We ran vdW-DF3-opt1 on AsSb in C2/m, #12 (remark: doubtful: it includes the strain energy of another functional's geometry) and found that its energy of formation is 0.0 eV per atom.
We ran GGA-PBEsol on CdHf₄C₂As in P6̄m2, #187 and found that its density of states within about 0.2 eV of the Fermi level is 0.552 states/eV per atom.
We ran HSE on W₅Mo₂ in R3̄m, #166 and found that its volume is 16 Å³ per atom.
When Ru₃V₂Y in P4/mmm, #123 (under 12 GPa) is calculated with r²SCAN, the change in volume is -5.465 %.
When α-CTa₂ (under 7.5 GPa) is calculated with GGA-PBEsol, the volume is 13 Å³ per atom. Experiment gives CTa2 (P-3m1) at ambient pressure a volume of 13.77 Å³/atom (293 K, diffraction).
When alpha-B (+1.6% (112̄0) biaxial strain) is calculated with r²SCAN, the mean electron mass is 0.58 electron masses. Experimentally, unstrained B (β-rhombohedral, R-3m) has an electron mass of 4.5 m_e.
When InPd₃ in Fm3̄m, #225 is calculated with DFT-LDA, the density of states within about 0.2 eV of the Fermi level is 0.384 states/eV per atom and the mean Fermi velocity is 6.925 10⁵ m/s.
When W₂CrTaC₃ in R3m, #160 is calculated with PET-OMat-S (machine-learned potential), the elastic constant C44 is 91.65 GPa, the Poisson's ratio (Hill average) is 0.333, the longitudinal speed of sound in a polycrystal is 5.714 km/s, the transverse speed of sound in a polycrystal is 2.861 km/s and the elastic Debye temperature is 428.4 K.
We ran PET-OMat-S (machine-learned potential) on Ge₆O in P3̄1m, #162 (remark: without LO-TO splitting) and found that its top optical phonon is 160 cm⁻¹.
When C₄S₆ in P2₁/c, #14 is calculated with r2SCAN+D3(BJ), the volume is 19 Å³ per atom.
We ran GGA-PBEsol on Ti₅Si in R32, #155 (under 7.5 GPa) and found that its volume is 15 Å³ per atom.
When La2Li3AlSn4 in P-4m2 is calculated with DFT-LDA, the volume is 22 Å³ per atom.
When PdRb₂O₂ in Immm, #71 is calculated with DFT-LDA, the lowest optical phonon at the zone centre (negative if imaginary) is 73.63 cm⁻¹.
We ran GGA-PBEsol on Cu3In in Pmmn and found that its density of states within about 0.2 eV of the Fermi level is 0.336 states/eV per atom.
When Mg₂Cr₄CAs in P3̄m1, #164 is calculated with PET-OMat-S (machine-learned potential), the shear modulus (Hill average) is 55.05 GPa, the Young's modulus (Hill average) is 125.1 GPa, the elastic constant C11 is 117.5 GPa, the elastic constant C12 is -14.48 GPa, the elastic constant C13 is 47.92 GPa and the elastic constant C33 is 171.2 GPa.
When Pt₄Ru₅ in I4/mmm, #139 (uniaxially strained by +1% along [110]) is calculated with SevenNet-l3i5 (machine-learned potential), the energy relative to the unstrained cell is 0.725 meV/atom and the uniaxial stress, positive in tension is 1.575 GPa.
We ran HISS on PtRu₅CoTa₅ in Imm2, #44 and found that its theoretical band gap is 0.0 eV.
When TiSn₄Se₈Te₂ in P3m1, #156 is calculated with r2SCAN+rVV10, the density of states within about 0.4 eV of the Fermi level is 0.273 states/eV per atom.
When PbCdF₆ in R3̄, #148 (under 6 GPa) is calculated with evGW0@r2SCAN, the theoretical band gap is 5.8 eV.
When BaSrMg5Au5 in Pmmm is calculated with BEEF-vdW (remark: doubtful: it includes the strain energy of another functional's geometry), the energy of formation is -0.5 eV per atom.
We ran r²SCAN on SrSc2HfO6 in P4/mmm and found that its theoretical band gap is 2.0 eV.
When NbIr in P4/mmm (+1% uniaxial strain along [001]) is calculated with DFT-LDA (remark: doubtful), the energy relative to the unstrained cell is 1.718 meV/atom.
We ran GGA-PBEsol on Ruddlesden-Popper Ba2SnO4 in I4/mmm and found that its shear modulus (Hill average) is 54.57 GPa, its Young's modulus (Hill average) is 140.4 GPa, its elastic constant C11 is 194.9 GPa, its elastic constant C12 is 53.21 GPa and its elastic constant C13 is 72.21 GPa.
When ordered Sc₀.₄In₀.₄Ga₀.₂N in R3m, #160 (under 5 GPa) is calculated with GGA-PBEsol, the change in volume is -2.346 %.